Computed values

When K$_2$ZrWSe$_6$ (P4/mmm, tetragonal) is calculated with PET-MAD-S 1.6 (machine-learned potential), the lowest Γ-point phonon frequency excluding acoustic modes (imaginary reported as negative) is -114.4 cm-1. We ran MACE-MPA-0+D3(BJ) (machine-learned potential) on KLaZr$_2$O$_6$ (Pmm2, orthorhombic) and found that its lowest Γ-point phonon frequency excluding acoustic modes (imaginary reported as negative) is 49.13 cm-1. When AlZn (P$\bar{6}$m2, hexagonal) is calculated with DFT (PBEsol), the density ρ is 4.962 g/cm³, the average nearest-neighbor distance is 2.780 Å, the unit cell dimension a is 2.780 Å, the c-axis lattice parameter is 4.618 Å and the average distance from the Al site to its 12 nearest neighbors is 2.796 Å. When YScGa$_4$N$_6$ (Cm, monoclinic) is calculated with DFT (PBE), the unit cell dimension a is 5.860 Å, the cell length b is 10.18 Å, the c-axis lattice parameter is 5.272 Å, the density ρ is 5.248 g/cm³, the average nearest-neighbor distance is 2.004 Å and the interaxial angle β in the conventional cell is 90.14 deg. Measurements on ZnS (F-43m) find a highest zone-centre phonon of 278 cm⁻¹ (at 16 K, by Raman scattering). We ran DFT (PBE) on wurtzite ZnS (P6$_3$mc, hexagonal) (remark: without LO-TO splitting) and found that its top zone-centre optical mode is 323 cm-1. We ran PET-MAD-S 1.6+D3(BJ) (machine-learned potential) on HfGeZrTiO$_8$ (I$\bar{4}$, tetragonal) (biaxially strained by +0.8% in the (001) plane) and found that its elastic strain energy is 2.065 meV per atom and its mean biaxial stress (tension positive) is 3.921 GPa. When SnGeSiSe6 (Cc) is calculated with SCAN (remark: doubtful: it includes the strain energy of another functional's geometry), the ΔE$_f$ is -0.32 eV atom⁻¹. We ran PET-OMat-S (machine-learned potential) on ordered In$_{0.5}$Ga$_{0.5}$As$_{0.5}$Sb$_{0.5}$ (Pmm2, orthorhombic) and found that its V/N is 29.9 A^3/atom. When unstrained HfO2 (P21/c) is measured, the band gap is 5.9 eV. We ran GW (G0W0 from LDA) on HfO2 (P42/mnm) (on the lattice of TiO2) and found that its calculated bandgap is 6.15 eV. When baddeleyite-type NbNO (P21/c) is calculated with rSCAN (remark: doubtful: it includes the strain energy of another functional's geometry), the ΔE$_f$ is -2.05 eV atom⁻¹. When WMoC (P3m1, trigonal) (-3% uniaxial strain parallel to [1$\bar{1}$00]) is calculated with DFT (PBEsol), the avg. transverse strain ε$_T$ is 0.795 %. When GaSbO$_4$ (P3$_1$21, trigonal) is calculated with MACE-MPA-0 (machine-learned potential), the VRH shear modulus G is 12.31 GPa, the E$_{Hill}$ is 31.68 GPa, the elastic tensor component C$_{11}$ is 33.41 GPa, the elastic tensor component C$_{12}$ is 16.52 GPa, the elastic tensor component C$_{13}$ is 17.13 GPa and the elastic tensor component C$_{33}$ is 63.14 GPa. In experiments on unstrained NiCr2O4 (spinel, Fd-3m), the density is 5.27 g/cm³. When NiCr$_2$O$_4$ (Fd$\bar{3}$m, cubic) (-2.25% uniaxial strain parallel to [001]) is calculated with DFT (PBEsol), the density ρ is 5.450 g/cm³, the average nearest-neighbor distance is 1.946 Å, the minimum first-shell distance around Cr is 1.955 Å, the largest Cr–ligand distance in the first coordination shell is 1.965 Å and the avg. transverse strain ε$_T$ is 0.917 %. We ran r2SCAN meta-GGA on FeCo2Cu (P4/mmm) (on the lattice of FeCo2Pd) and found that its density of states within about 0.2 eV of the Fermi energy is 0.518 states/eV per atom, its average Fermi velocity is 4.532 10⁵ m/s, its electron spin polarization in an energy window around E$_F$ is -55.00 % and its largest local magnetic moment (spin contribution) is 3.010 μ_B. As measured, Ru (P63/mmc) at ambient pressure has a band gap of 0 eV (a metal, no gap). We ran DFT-LDA on Ru (pressure: 2.5 GPa) and found that its calculated bandgap is 0.00 eV. We ran DFT (PBE) on a sheet of FeI2 and found that its average nearest-neighbor distance is 2.824 Å, its distance between the outermost atomic planes is 3.231 Å, its unit cell dimension a is 4.013 Å and its average distance from the Fe site to its 4 nearest neighbors is 2.824 Å.